Benchmark for NpAl3 (Pm-3m)

### Density
| source | value | notes |
|---|---|---|
| GGA-PBEsol | 7.1 g/cm³ | calculated |
| r²SCAN | 6.8 g/cm³ | calculated |
| experiment | 6.817 g/cm³ | X-ray density |

### Lattice constant a
| source | value | notes |
|---|---|---|
| GGA-PBEsol | 4.205 Å | calculated |
| experiment | 4.262 Å | X-ray diffraction |
| experiment | 4.26 Å | AuCu3 type, X-ray diffraction |